- CdAl2Se4 (#141), Hg substitutional on Cd (HgCd), substituted fraction x = 1/4: DFT-PBEsol calculated maximum bandgap in the neighbourhood of the Fermi energy 1.057 eV, calculated energy gap between occupied and unoccupied states 1.057 eV; vs measured: undoped CdAl2Se4 (I-4): band gap 3.08 eV (13 K, optical energy gap)